Simulation summary

* HfZrTi3N5 (space group R3m), neutral Hf vacancy, 40-atom cell, from the pure elements: r²SCAN formation energy E_f 2.24 eV
* SiN2(001) surface (space group Pa-3), 11.1 Å film: HSE calculated band-gap energy 4.82 eV
* V2CGe (space group R3m), (11-20) surface, 7.4 Å film: GGA-PBEsol work function φ 4.08 eV
* ZrTi2Te6 (space group P-31m): r2SCAN+rVV10 electronic density of states near the Fermi level (within about 0.4 eV) 0.442 states/eV per atom
* Ca2PdZn4Si3 (space group P-4m2), cadmium incorporated on the calcium sublattice, 1 in 8: optPBE-vdW electronic density of states near the Fermi level (within about 0.4 eV) 0.327 states/eV per atom
* TaW3S8 (space group Imm2), neutral W vacancy (site 2 of 2), 24-atom cell: r²SCAN electronic density of states near the Fermi level (within about 0.4 eV) 0.213 states/eV per atom
* monazite-type BiPO4: r²SCAN ΔE_f -2.09 eV per atom [experiment: formation enthalpy -1173 kJ/mol, or -2.026 eV/atom (monoclinic)]
* GeSiCSn (space group Pm), neutral germanium vacancy (next to 1 Si and 3 Sn), 32-atom cell, from the pure elements: GGA-PBEsol formation energy E_f -0.18 eV
* HfTiZr2S8 (space group C2): MACE-MPA-0+D3(BJ) (machine-learned potential) V/N 21.3 A^3/atom
* CsRbOsO4 (space group I-4), K substituting for Rb, 1 in 4: HSE calculated largest energy gap near the Fermi level 2.715 eV, calculated energy of the lowest unoccupied state relative to the highest occupied state 2.715 eV
* h-W2N3, boron incorporated on the nitrogen sublattice (3-fold site), 1 in 24: r2SCAN+rVV10 substitutional energy -4.13 eV
* L21 NbCo2Ga(110) surface, 8.3 Å film: BLYP net magnetization 0.07 μB per atom
* CoPdNi6 (space group Cmmm), copper incorporated on the nickel sublattice (site 3 of 3), 1 in 24: GGA-PBEsol electronic density of states near the Fermi level (within about 0.4 eV) 1.375 states/eV per atom, degree of spin polarisation around E_F -64.28 %, total magnetization of the cell 22.67 Bohr magnetons, largest on-site spin moment 1.817 Bohr magnetons
* Pd2Au (space group I4/mmm), neutral palladium vacancy, 27-atom cell: MS-PBEl electronic density of states near the Fermi level (within about 0.4 eV) 1.183 states/eV per atom
* Pd3Ni (space group P6_3/mmc): GGA-PBEsol calculated band-gap energy 0.00 eV
* bixbyite Y2O3, indium incorporated on the yttrium sublattice (site 1 of 2), 1 in 16: r²SCAN substitutional energy 5.36 eV
* zinc-blende AlN, hafnium incorporated on the aluminum sublattice, 6.25% Hf: r²SCAN cell parameter a 4.407 Å, average of the 4 shortest interatomic distances from the doping site 2.044 Å, volume change per atom 2.538 %
* SrAl2TiO6 (space group C2/c): GGA-PBEsol ΔE_f -3.11 eV per atom
* 1T-NbS2 (space group P-3m1), oxygen incorporated on the sulfur sublattice, 1 in 18: rVV10 electronic density of states near the Fermi level (within about 0.4 eV) 0.509 states/eV per atom
* AgGaS2 (space group P3m1): r²SCAN V/N 18.8 A^3/atom [experiment: AgGaS2 (I-42d): volume 21.15 Å³/atom (diffraction)]
* Sr2CoPtN (space group P4/mmm), neutral strontium vacancy, 30-atom cell: GGA-PBEsol electronic density of states near the Fermi level (within about 0.4 eV) 0.556 states/eV per atom
* MgAu5Al (space group P4/mmm): mBEEF electronic density of states near the Fermi level (within about 0.4 eV) 0.276 states/eV per atom
* Pb7S3Se3Te (space group P1), bismuth incorporated on the lead sublattice (site 2 of 7), 1 in 14: r2SCAN+SOC (remark: doubtful: it includes the strain energy of another functional's geometry) substitutional energy 0.90 eV
* CuGeO3 (space group P2_1/c): SevenNet-l3i5 (machine-learned potential) ΔE_f -1.11 eV per atom
* Ta2MnFe (space group P4/mmm), (110) surface, 4.3 Å film: PBEsol+SOC electronic density of states near the Fermi level (within about 0.2 eV) 1.290 states/eV per atom, largest on-site spin moment 1.239 Bohr magnetons, max. abs. orbital moment on a single atom 0.025 Bohr magnetons
* CaCuPtGe2 (space group I-4m2): optB88-vdW electronic density of states near the Fermi level (within about 0.4 eV) 0.441 states/eV per atom
* chalcopyrite CdSiP2, palladium incorporated on the cadmium sublattice, 1 in 10: HSE calculated largest energy gap near the Fermi level 1.007 eV, calculated energy of the lowest unoccupied state relative to the highest occupied state 1.007 eV [experiment: undoped CdSiP2 (chalcopyrite, I-42d): band gap 2.1 eV (300 K)]
* MnRu2As(110) surface (space group Fm-3m), 6.3 Å film: HSE net magnetization 0.95 μB per atom
* Pt2TeSe (space group P-6m2): r²SCAN density 12.18 g/cm3, average nearest-neighbor distance 2.745 Å, average nearest-neighbor distance around Te (CN = 6) 2.758 Å, average nearest-neighbor distance around Se (CN = 6) 2.741 Å
* PrIrGe(010) surface (space group Pnma), 4.4 Å film: PET-OMat-S (machine-learned potential) surface energy γ 0.93 J/m²
* Si2CSn(100) surface (space group Fmm2), 16.5 Å film: r²SCAN calculated band-gap energy 0.78 eV
* HfZrTa2Te8 (space group P-3m1), neutral tantalum vacancy, 36-atom cell: TM electronic density of states near the Fermi level (within about 0.4 eV) 0.476 states/eV per atom